We ran PBEsol+U+SOC on Mn2BaP2 [P-3m1] and found that its net spin moment is 0.71 μ_B/atom.

We ran HSE06 on ScRbS2 [P6_3/mmc] and found that its lowest zone-centre optic mode frequency (negative when imaginary) is 56.77 cm^-1.

Experiment gives unstrained GdScO3 (Pnma) a volume of 12.47 Å³/atom (diffraction). We ran PBEsol on perovskite gadolinium scandium oxide (uniaxial [001] strain of -1%) and found that its cell volume per atom is 12.3 Å^3/atom.

We ran PBEsol on In2Si2S3O3 [P1] (+2% uniaxial strain along [001]) and found that its cell volume per atom is 17.3 Å^3/atom.